Q: What does MACE-MPA-0 (machine-learned potential) give for MnCrY2O6 (P-6m2) (remark: without LO-TO splitting)?
A: The highest zone-center phonon is 704 cm⁻¹.

Task: estimate the SevenNet-0+D3(BJ) (machine-learned potential) result for TaAs (tantalum arsenide) (I41md) ((001) biaxial strain, ε = -0.75%) (remark: without LO-TO splitting).
Answer: highest zone-center phonon 232 cm⁻¹
As measured, unstrained TaAs (non-centrosymmetric body-centred tetragonal, I41md) has a highest zone-centre phonon of 260.9 cm⁻¹ (single crystal, 300 K, polarized Raman scattering).

Task: estimate the DFT (r2SCAN) result for AlPdHf (F-43m) (remark: without LO-TO splitting).
Answer: highest zone-center phonon 242 cm⁻¹

Task: estimate the DFT (LDA) result for YSeH (P-6m2) (remark: without LO-TO splitting).
Answer: highest zone-center phonon 1140 cm⁻¹

Task: estimate the DFT (PBE) result for a sheet of MoTe2 (molybdenum ditelluride) (remark: without LO-TO splitting).
Answer: highest zone-center phonon 286 cm⁻¹

Q: What does SevenNet-0 (machine-learned potential) give for Ti2PbCaO6 (Pmm2) (remark: without LO-TO splitting)?
A: The highest zone-center phonon is 768 cm⁻¹.

Task: estimate the PET-OMat-S (machine-learned potential) result for Hg4Ni (Im-3m) (at 1.5 gigapascals) (remark: without LO-TO splitting).
Answer: highest zone-center phonon 205 cm⁻¹

Task: estimate the SevenNet-l3i5 (machine-learned potential) result for LaSe (lanthanum monoselenide) (Fm-3m) (fixed LaS cell) (remark: without LO-TO splitting).
Answer: highest zone-center phonon 214 cm⁻¹

Task: estimate the DFT (LDA) result for rock-salt silver chloride (remark: without LO-TO splitting).
Answer: highest zone-center phonon 132 cm⁻¹
Experimentally, AgCl (Fm-3m) has a highest zone-centre phonon of 119 cm⁻¹ (25 K, far-infrared reflection).

Q: What does rev-vdW-DF2 give for MnI2 (P-3m1) (remark: not the ground state; without LO-TO splitting)?
A: The highest zone-center phonon is 180 cm⁻¹.

Q: What does SevenNet-l3i5 (machine-learned potential) give for ordered GeZr0.5Ti0.5O3 (I4mm) (remark: without LO-TO splitting)?
A: The highest zone-center phonon is 847 cm⁻¹.

Q: What does SevenNet-l3i5 (machine-learned potential) give for MnVO3 (R32) (remark: without LO-TO splitting)?
A: The highest zone-center phonon is 771 cm⁻¹.

Q: What does PBE+D3(BJ) give for a sheet of GeSSe (remark: without LO-TO splitting)?
A: The highest zone-center phonon is 365 cm⁻¹.

Task: estimate the DFT (PBE) result for MgS (P63mc) (remark: without LO-TO splitting).
Answer: highest zone-center phonon 389 cm⁻¹
When MgS (Fm-3m) is measured, the highest zone-centre phonon is 240 cm⁻¹ (infrared spectroscopy).

Task: estimate the DFT (PBEsol) result for Ge7Si (P3m1) (-2.25% uniaxial strain along [11-20]) (remark: without LO-TO splitting).
Answer: highest zone-center phonon 393 cm⁻¹

Task: estimate the SevenNet-0 (machine-learned potential) result for SnZrBa4O8 (C2/m) (remark: without LO-TO splitting).
Answer: highest zone-center phonon 672 cm⁻¹